At the HSEsol level, CaCu2O4 (I41/a) shows a formation energy from the elements of -1.32 eV atom⁻¹.

At the r2SCAN level, Cr2B9P13 (No. 38) shows a formation energy from the elements of -0.39 eV atom⁻¹.

According to r2SCAN+rVV10, gadolinium monoxide (GdO) (No. 156) (remark: the magnetic order is undecided) has a maximum atomic magnetic moment μ_max of 7.60 Bohr magnetons, a saturation magnetisation μ_0M_s of 1.13 T, a magnitude of the spin polarization at the Fermi level of 30 % and an energy change from FM to the most stable non-FM ordering of -13 meV per magnetic atom.

According to r2SCAN, BaLaPtSi3 (No. 67) has a surface energy γ of the lowest-energy face in its most stable termination of 0.76 J/m².

At the r2SCAN level, the Sc2TaRe3(0001) surface (No. 166) shows a WF of 2.74 eV.

According to r2SCAN+rVV10, Th2HgTe (No. 225) has a formation energy from the elements of -0.61 eV atom⁻¹.

At the r2SCAN+rVV10 level, LiSiB6 (No. 64) shows an atomic volume of 8.8 Å³ per atom.

According to r2SCAN, the La3Th2Si3C(11-20) surface (No. 193) has a WF of 3.23 eV.

At the r2SCAN level, the LuNi4Ag(111) surface (No. 216) (remark: on the Ni side of (111), nearest to Ni) shows a r2SCAN activation energy for dissociation of adsorbed NH3 of 0.64 eV, a NH3 dissociation barrier starting from the gas-phase molecule at the r2SCAN level of 0.04 eV, a DFT-r2SCAN energy of side-by-side NH3 dissociation products of -1.34 eV and a DFT-r2SCAN transition-state energy for bond cleavage in NH3 of 0.04 eV.

According to r2SCAN, Ni18SiSb17 (No. 8) has a mass density of 8.56 g/cc, a decomposition energy ΔE_d (compound minus competing phases) of 39 meV per atom, an atomization energy per atom of 3.89 eV atom⁻¹ and a density of states at the Fermi energy of 0.48 per eV per atom.

According to r2SCAN+rVV10, CsLiPt8Cd2In13 (P4/nmm) has a surface energy γ of the lowest-energy face in its most stable termination of 0.19 J/m² and a work function Φ for the most stable facet and termination of 1.44 eV.

At the r2SCAN level, Nb3Ge (P1) shows an atomic volume of 17.6 Å³ per atom. When Nb3Ge (Pm-3n) is measured, the volume is 17.25 Å³/atom (diffraction).